Simulation summary

## LuSc2S3 (P-3m1)
r2SCAN+SOC results
cell volume per atom: 18.2 A^3/atom

## SrCd2O3 (Cmmm)
r²SCAN results
cell volume per atom: 16.1 A^3/atom

## Rb2PtTe2 (Immm)
r²SCAN results
cell volume per atom: 35.4 A^3/atom

## Ba2AuAs (Fm-3m)
PET-OMat-S (machine-learned potential) results
cell volume per atom: 32.8 A^3/atom

## InGa2Al3P6 (P-4m2)
GFN1-xTB (tight binding) results
cell volume per atom: 22.4 A^3/atom

## Hf2GaGe3 (R-3m)
optB88-vdW results
cell volume per atom: 19.1 A^3/atom

## skippenite (Bi2Se2Te)
PET-MAD-S 1.6+D3(BJ) (machine-learned potential) results
cell volume per atom: 30.7 A^3/atom
experiment: volume 29.43 Å³/atom (diffraction)

## Bi3InS6 (R3m), +4.5% biaxial strain in the (0001) plane
r2SCAN+D3(BJ) results
cell volume per atom: 26.1 A^3/atom

## Ir2TiAl4 (R-3m)
r²SCAN results
cell volume per atom: 15.3 A^3/atom

## AuAlS2 (P2/c)
r²SCAN results
cell volume per atom: 18.8 A^3/atom

## La3InC (Pm-3m)
LDA results
cell volume per atom: 27.3 A^3/atom

## L21 TiNi2In
AM05 results
cell volume per atom: 13.7 A^3/atom

## KNa2Au3SbP (R3m), -1.6% biaxial strain in the (0001) plane
r2SCAN+rVV10 results
cell volume per atom: 23.9 A^3/atom

## Cu3Au-type CrPt3, +0.75% biaxial strain in the (110) plane
GGA-PBEsol results
cell volume per atom: 14.5 A^3/atom
experiment: unstrained CrPt3 (Pm-3m): volume 14.52 Å³/atom (diffraction)

## SrBi2ZrO6 (R-3)
optB88-vdW results
cell volume per atom: 16.4 A^3/atom

## monoclinic Ga2S3 (Cc), -0.5% uniaxial strain along [010]
PET-OMat-S (machine-learned potential) results
cell volume per atom: 22.8 A^3/atom
experiment: unstrained Ga2S3 (Cc): volume 21.34 Å³/atom (294 K, diffraction)

## BaPdAs2 (Cmcm)
HSE results
cell volume per atom: 23.3 A^3/atom

## BaYTe2 (R-3m)
LDA results
cell volume per atom: 32.8 A^3/atom

## GaAl5N4P2 (P3m1), at 1.5 GPa
PET-OMAD-S (machine-learned potential) results
cell volume per atom: 13.1 A^3/atom

## WPtCuZn (F-43m)
PET-OMAD-S (machine-learned potential) results
cell volume per atom: 14.1 A^3/atom

## NbZrCN (R3m)
HSE results
cell volume per atom: 11.5 A^3/atom

## YCuOTe (P4/nmm)
r2SCAN+D3(BJ)-ATM results
cell volume per atom: 18.3 A^3/atom

## RbRhF6 (R-3m)
PET-OMat-S (machine-learned potential) results
cell volume per atom: 17.3 A^3/atom

## RhAsTe (P213)
r²SCAN results
cell volume per atom: 19.9 A^3/atom

## ZnHfAs2 (R-3m)
SevenNet-l3i5 (machine-learned potential) results
cell volume per atom: 19.5 A^3/atom

## AlBNAs (Pmm2)
PET-MAD-S 1.6 (machine-learned potential) results
cell volume per atom: 12.0 A^3/atom

## Sc2CuAl3 (Cm)
rev-vdW-DF2 results
cell volume per atom: 17.7 A^3/atom

## Lu2AsBi (R-3m), -1.2% biaxial strain in the (0001) plane
r2SCAN+SOC results
cell volume per atom: 25.5 A^3/atom

## YCo3B2 (P6/mmm), at 5 GPa
TM results
cell volume per atom: 10.4 A^3/atom
experiment: YCo3B2 (P6/mmm) at ambient pressure: volume 11.01 Å³/atom (diffraction)

## ramsdellite TiO2 (Pnma), at 20 GPa
LDA results
cell volume per atom: 8.5 A^3/atom
experiment: TiO2 (Pnma) at ambient pressure: volume 11.43 Å³/atom (diffraction)

## Li2InI3 (P-4m2), at 4 GPa
r²SCAN results
cell volume per atom: 29.3 A^3/atom

## Rh4IrPtCu6 (Cm)
PET-OMAD-S (machine-learned potential) results
cell volume per atom: 12.7 A^3/atom